First-principles data

Q: What does DFT-PBEsol give for cubic WS3 (Pm-3m)?
A: The volume is 25.0 Å³ per atom.

Q: What does SevenNet-l3i5 (machine-learned potential) give for HfZrSi2O8 (I-4m2)?
A: The volume is 11.2 Å³ per atom.

Q: What does SevenNet-l3i5 (machine-learned potential) give for rhombohedral Cd2SSe (R-3m)?
A: The volume is 22.3 Å³ per atom.

Q: What does r2SCAN+D3(BJ) give for 2H-SnS2 (P-3m1)?
A: The volume is 22.9 Å³ per atom.

When Ga2S3 (Cc) is measured, the volume is 21.34 Å³/atom (294 K, diffraction).
Task: estimate the DFT (LDA) result for monoclinic Ga2S3 (Cc).
Answer: volume 20.6 Å³ per atom

Measurements on ZnCO3 (R-3c) find a volume of 9.39 Å³/atom (diffraction).
Task: estimate the PET-OMat-S (machine-learned potential) result for calcite-type ZnCO3.
Answer: volume 9.8 Å³ per atom

Task: estimate the PET-MAD-S 1.6+D3(BJ) (machine-learned potential) result for monoclinic Bi2Sb2Se3Te3 (Pm).
Answer: volume 30.7 Å³ per atom

Task: estimate the PET-MAD-S 1.6 (machine-learned potential) result for orthorhombic Hg2ZnTe3 (Imm2).
Answer: volume 33.0 Å³ per atom

Q: What does PET-MAD-S 1.6 (machine-learned potential) give for monoclinic Si7Ge4Sn3 (Cm)?
A: The volume is 23.7 Å³ per atom.

Task: estimate the DFT (LDA) result for Si3GeO8 (P3m1).
Answer: volume 17.9 Å³ per atom

Task: estimate the DFT-PBEsol result for rhombohedral GaAlO3 (R-3c).
Answer: volume 9.2 Å³ per atom

Task: estimate the PET-OMat-S+D3(BJ) (machine-learned potential) result for Sb4SeTe5 (P2/m).
Answer: volume 30.9 Å³ per atom

Q: What does PET-MAD-S 1.6 (machine-learned potential) give for CaZn5 (P6/mmm)?
A: The volume is 17.0 Å³ per atom.

Q: What does MACE-MPA-0 (machine-learned potential) give for tetragonal Ni6GeAl (P4/mmm)?
A: The volume is 11.4 Å³ per atom.

Q: What does MACE-MPA-0 (machine-learned potential) give for orthorhombic CdHg2Zn2Te5 (Imm2)?
A: The volume is 33.9 Å³ per atom.

When PbTe (Fm-3m) is measured, the volume is 33.90 Å³/atom (diffraction).
Q: What does DFT (LDA) give for rock-salt PbTe?
A: The volume is 32.0 Å³ per atom.

Q: What does Stillinger-Weber (force field) give for Zn3SSe2 (P3m1)?
A: The volume is 21.9 Å³ per atom.

Q: What does DFT (LDA) give for trigonal Rb4WSeO6 (P3)?
A: The volume is 21.3 Å³ per atom.

Q: What does DFT (r2SCAN) give for monoclinic Ga2PAs (Pm)?
A: The volume is 21.4 Å³ per atom.

Experimentally, BaSnO3 (Pm-3m) has a volume of 13.87 Å³/atom (diffraction).
Task: estimate the WC result for cubic BaSnO3.
Answer: volume 14.0 Å³ per atom

Measurements on Zr2Ag (I4/mmm) find a volume of 21.08 Å³/atom (diffraction).
Q: What does PET-MAD-S 1.6 (machine-learned potential) give for tetragonal Zr2Ag (I4/mmm)?
A: The volume is 21.4 Å³ per atom.

Q: What does DFT-PBEsol give for Sn2ZrTiO6 (R3m)?
A: The volume is 13.4 Å³ per atom.

Q: What does DFT (LDA) give for tetragonal PbGe3Se4 (I4/mmm)?
A: The volume is 22.7 Å³ per atom.

Task: estimate the rVV10 result for 1T-NbS2 (P-3m1).
Answer: volume 19.9 Å³ per atom